{"compound": "La2O3", "space_group": "P6/mmm, No. 191", "system": "+2% biaxial strain in the (0001) plane, other dimensions held", "measured": "unstrained La2O3 (P-3m1): electronic permittivity = 4 (from refractive index squared), refractive index = 2.03 (at 589 nm, only one index listed)", "method": "LDA", "relative permittivity ε_r (electronic contribution, averaged over directions)": 3.677, "zero-frequency electronic refractive index (directional average)": 1.917}
{"compound": "ordered Cd0.75Mg0.25S0.5Se0.5", "space_group": "P3m1, No. 156", "method": "HSE06", "calculated direct band gap [eV]": 2.020}
{"compound": "Cs2GdAgCl6", "space_group": "Fm-3m", "measured": "a = 10.758 Å (elpasolite (cubic K2NaAlF6 type), powder X-ray diffraction)", "method": "PBE+U", "lattice parameter along the a axis [Å]": 10.91}
{"compound": "monoclinic K2SnBr6", "system": "-1% biaxial strain in the (001) plane", "method": "HSE06@PBE", "calculated bandgap [eV]": 2.85}
{"compound": "SiGe", "space_group": "I-4m2", "system": "+3% uniaxial strain along [110], other dimensions held", "method": "MACE-MPA-0 (machine-learned potential)", "strain-induced change in total energy [meV per atom]": 7.270, "longitudinal stress in uniaxial tension (+) or compression (−) [GPa]": 3.505}
{"compound": "hexagonal ZnTe", "space_group": "P63mc, No. 186", "measured": "volume = 27.59 Å³/atom (diffraction)", "method": "RPBE", "cell volume per atom [Å³/atom]": 32.1}
{"compound": "TiSi2O6", "space_group": "C222, No. 21", "method": "rigid-ion Morse (force field)", "cell volume per atom [Å³/atom]": 15.5}
{"compound": "ordered Sn0.25Ge0.75Te", "space_group": "Pm, No. 6", "system": "-2% biaxial strain in the (001) plane", "method": "rev-vdW-DF2", "strain-induced change in total energy [meV per atom]": 6.012, "mean in-plane stress (negative in compression) [GPa]": -1.627}
{"compound": "InAl2Sb2As", "space_group": "P3m1", "method": "PBEsol+D3(BJ)", "remark": "doubtful: it includes the strain energy of another functional's geometry", "formation enthalpy [eV/atom]": -0.08}
{"compound": "MgTiO3", "space_group": "C2/m", "system": "+2% biaxial strain in the (001) plane", "measured": "unstrained MgTiO3 (R-3): density = 3.91 g/cm³ (298 K)", "method": "PBE", "lattice parameter along the a axis [Å]": 12.85, "unit-cell parameter b [Å]": 3.115, "cell length c [Å]": 6.040, "crystal density [g/cm3]": 3.431, "average nearest-neighbor distance [Å]": 1.912, "shortest center-to-vertex distance in the Mg coordination polyhedron [Å]": 1.957}
{"compound": "Ga3AsSb2", "space_group": "Imm2, No. 44", "system": "+5.4% shear strain between [010] and [001]", "method": "r2SCAN", "strain-induced change in total energy [meV per atom]": 11.56, "σ_shear [GPa]": 2.569}
{"compound": "Nb6WC2N5", "space_group": "P3m1, No. 156", "method": "PBEsol", "lattice parameter along the a axis [Å]": 2.946, "cell length c [Å]": 19.95, "crystal density [g/cm3]": 9.246, "average nearest-neighbor distance [Å]": 2.196, "shortest center-to-vertex distance in the Nb coordination polyhedron [Å]": 2.190, "distance from niobium to the furthest atom in its first coordination sphere [Å]": 2.300}